At the r²SCAN level, UPdSb2 (P4/nmm) shows a net magnetic moment of 0.00 μB per atom. According to r²SCAN, ZrNi4Al2 (P21/m) has a mean Bader basin volume (Zr) of 13.0 Å³, a mean Bader basin volume (Ni) of 16.3 Å³ and a mean Bader basin volume (Al) of 6.9 Å³. According to r²SCAN+U, trigonal Rb3AgPu2O9 (No. 164) has a mean Bader basin volume (Rb) of 22.5 Å³, a mean Bader basin volume (Ag) of 17.1 Å³, a mean Bader basin volume (Pu) of 13.2 Å³ and a mean Bader basin volume (O) of 14.1 Å³. According to r²SCAN, TmAuGe (P63mc) has a bulk modulus of 107 GPa. According to r²SCAN, tetragonal CoPdAu (No. 129) has an interband ε2 (3 eV) of 9.9 and an interband ε2 (5 eV) of 4.6. At the r²SCAN level, ScPd2Si2 (P4/nmm) shows a mean interband ε2 from 800 to 2500 nm of 22. According to r²SCAN, orthorhombic LiTlPu2S4 (No. 63) has an electron density of states mass of 5.1 m_e, an effective density of conduction states at 300 K of 2.9e+20 per cm³, a distance to the next conduction band of its spin of 0.00 eV, a hole mass of 8.5 m_e, a hole density of states mass of 8.7 m_e and an effective density of valence states at 300 K of 6.5e+20 per cm³. According to r²SCAN with spin–orbit coupling, monoclinic BaAgSbSe3 (No. 11) has a valence spin splitting of 0.00 meV, a valence spin splitting coefficient α of 0.00 eV Å, a conduction spin splitting of 0.00 meV and a conduction spin splitting coefficient α of 0.00 eV Å. According to r²SCAN+U, orthorhombic Fe4O5 (No. 63) has a net magnetic moment of 0.00 μB per atom. At the r²SCAN+U level, orthorhombic Zn3CoO4 (No. 31) shows a largest spin moment within a sphere of 2.50 μB and a best other order less best altermagnet of -1.1 meV per magnetic atom. According to r²SCAN, tetragonal Sr2Mg3In4Al (No. 115) has a reflectance (450 nm) of 64 %, a reflectance (550 nm) of 58 %, a reflectance (633 nm) of 52 % and a reflectance (650 nm) of 52 %. At the r²SCAN level, cubic Sc12Pt6Bi (No. 204) shows a states at Fermi level with spin-orbit coupling of 0.53 per eV per atom. At the r²SCAN+rVV10 level, tetragonal BaCuSb (No. 109) shows a formation energy of -0.80 eV per atom. According to r²SCAN, Ti4Ni4Si7 (I4/mmm) has an absorption of a small sphere in water (400 to 700 nm) of 15 μm²/μm³ and an absorption of a small sphere in water (700 to 1350 nm) of 5.2 μm²/μm³. At the r²SCAN level, tetragonal MgNiPt4Ga2 (No. 123) shows a sizes of spin moments (with spin-orbit coupling, Ni) of 0.29 μB. According to r²SCAN+rVV10 shifted to the HSE06 gap, K2ErPuTe4 (P2/m) (remark: 4f levels left out) has a computed onset above band gap of 0.21 eV, an onset of direct absorption at 10 per μm of 2.80 eV, a direct absorption at 589 nm of 0.94 per μm and an efficiency of an ideal solar cell 0.5 μm thick by direct absorption of 17.9 %. According to GW (G0W0@r²SCAN), rhombohedral CaBi2SnO6 (No. 146) has a computed least direct gap of 4.65 eV, a quasiparticle weight at valence top of 0.76, a quasiparticle weight at conduction bottom of 0.81, a computed band gap with spin-orbit coupling of 4.05 eV and a computed least direct gap with spin-orbit coupling of 4.12 eV. At the r²SCAN+rVV10 level, trigonal UZr2S6 (No. 162) shows a distance to the next valence band of its spin of 0.63 eV. At the r²SCAN level, trigonal LiNpBe2H8 (No. 164) shows a volume of 9.6 Å³ per atom. At the r²SCAN level, Hf3Mn2In3 (P-62m) shows an interband ε2 (3 eV) of 14 and an interband ε2 (5 eV) of 9.0. At the r²SCAN level, tetragonal Ti8FeNi3 (No. 123) shows an interband ε2 (0.5 eV) of 61, an interband ε2 (0.75 eV) of 48, an interband ε2 (1 eV) of 36, an interband ε2 (1.25 eV) of 38, an interband ε2 (1.5 eV) of 33 and an interband ε2 (2 eV) of 26. According to r²SCAN, orthorhombic Y2Cu3Zn (No. 69) has a plasma frequency of 5.07 eV, a rms Fermi velocity of 5.04 ×10⁵ m/s, a resistivity times mean free path of 10.7 ×10⁻¹⁶ Ω m², a lowest plasma frequency of 4.62 eV, a highest plasma frequency of 5.39 eV and a resistivity times mean free path along best axis of 10.4 ×10⁻¹⁶ Ω m². Experimentally, CsMn2P2 (I4/mmm) has an ordered moment of 2.94 μB (for Mn, 3.5 K, neutron powder diffraction). At the r²SCAN level, tetragonal CsMn2P2 (No. 139) shows a largest spin moment within a sphere of 3.50 μB. According to r²SCAN, rhombohedral Hf2MnAl3 (No. 166) has a plasma frequency of 2.24 eV, a rms Fermi velocity of 2.15 ×10⁵ m/s, a resistivity times mean free path of 23.6 ×10⁻¹⁶ Ω m², a lowest plasma frequency of 1.89 eV, a highest plasma frequency of 2.80 eV and a resistivity times mean free path along best axis of 16.2 ×10⁻¹⁶ Ω m².